crystal & space group & case & lab value & method & remark & result \\
\hline
TmYO2(O2) & Cm & - & - & DFT-r2SCAN & - & heat of formation -3.3 eV atom⁻¹ \\
CaAsP2 & P-1 & - & - & DFT-HSE06 & - & theoretical min. direct gap 0.36 eV; theoretical band gap with SOC 0.36 eV; mass per unit volume 3.44 g/cm3; ΔE vs. competing phases 13 meV atom⁻¹ \\
monoclinic Cu2SiS3 & Cc & Fe_Si & - & r2SCAN, against HSE06's band edges & - & defect acceptor level above the valence band edge 0.21 eV; depth ΔE of the deepest defect level from the closer of Ec and Ev 0.60 eV; defect emission peak energy 1.76 eV; classical energy barrier to non-radiative capture at the defect 7.53 eV \\
Sn8Po(CN)(SCN)7F8 & Cm & - & - & r2SCAN+rVV10 & - & B0 16 GPa \\
(100) Sn2Te5 surface & C2/m & - & - & r2SCAN+rVV10 & - & ionisation energy 4.7 eV \\
Ag2MgSiSe3S & Cm & - & - & DFT-r2SCAN & - & theoretical energy band gap 1.4 eV \\
Mg2NbN3 & P21/c & - & - & DFT-r2SCAN & - & net spin moment 0.0 Bohr magnetons per atom \\
Cr47C48As & P-62m & - & - & DFT-r2SCAN & - & V/N 8 Å3/atom \\
ilmenite-type ZnSnO3 & R-3 & - & - & r2SCAN+rVV10 & - & CBM effective mass 0.23 mₑ \\
Zn2AsI & I-42d & - & - & r2SCAN+rVV10 & - & V/N 27 Å3/atom \\
KTaO3 & Pm-3m & - & electronic permittivity = 4.3 (single crystal, infrared reflectivity) & DFT-r2SCAN & - & ε∞ (r2SCAN) 4.91 \\
Cd2ZnTe3 & Cc & - & - & rev-vdW-DF2 & - & V/N 33 Å3/atom \\
(112) Ag2BiO3 surface & Pnn2 & - & - & DFT-r2SCAN & may be polar & surface formation energy 0.7 J/m^2 \\
Ag3Hg2In3Te8 & P-4 & C_i & - & the study of a defect (r2SCAN+rVV10, against HSE06's band edges) & - & mid-gap defect formation energy in the most favourable chemical-potential limit 5.07 eV; ΔEf of the interstitial (EF at mid-gap, μ of the pure element) 5.07 eV \\
Ir3Si2 & P-3m1 & Si_i & - & DFT-r2SCAN & - & ΔV_rel(Si_i) 6.6 Å³; ΔM_tot of the cell on adding one Si atom 0.00 μ_B \\
CuIn3P2Te2 & P-4m2 & (001) surface & - & DFT-r2SCAN & may be polar & surface formation energy 0.9 J/m^2 \\
Ba2Ru3O10 & C2/m & (100) surface, slab: large & - & DFT-r2SCAN & - & H adsorption energy (r2SCAN) -1.706 eV \\
(100) Mn3Ga2O8 surface & C2/m & - & - & r2SCAN+U & with the H2O split & adsorption energy E_ads of H2O on a surface metal or metalloid cation -1.44 eV; adsorption energy difference (H2O minus NH3) at a metal or metalloid cation site 0.13 eV \\
(110) Li2InAlTe4 surface & C2 & - & - & r2SCAN+rVV10 & - & surface formation energy 0.5 J/m^2 \\
Pd8Au2Al & C2/m & - & - & DFT-r2SCAN & - & B0 177 GPa \\
xenotime-type ScAsO4 & - & neutral v_Sc & - & DFT-r2SCAN & - & vacancy-induced Δμ_tot 1 μ_B \\
Sc2O2(SeO3) & P21/c & - & - & r2SCAN for the defects, against the other code's G0W0 band edges & - & p-type limit of EF − EV(G0W0) 1.95 eV; depth of the n-type pinning level below the G₀W₀ quasiparticle CBM 2.42 eV \\
(0001) Mn6SbO12 surface & R-3 & - & - & DFT-r2SCAN & - & surface formation energy 0.6 J/m^2 \\
GaMoF6 & R-3 & - & - & r2SCAN+U & the magnetic order is undecided & net spin moment 0.4 Bohr magnetons per atom \\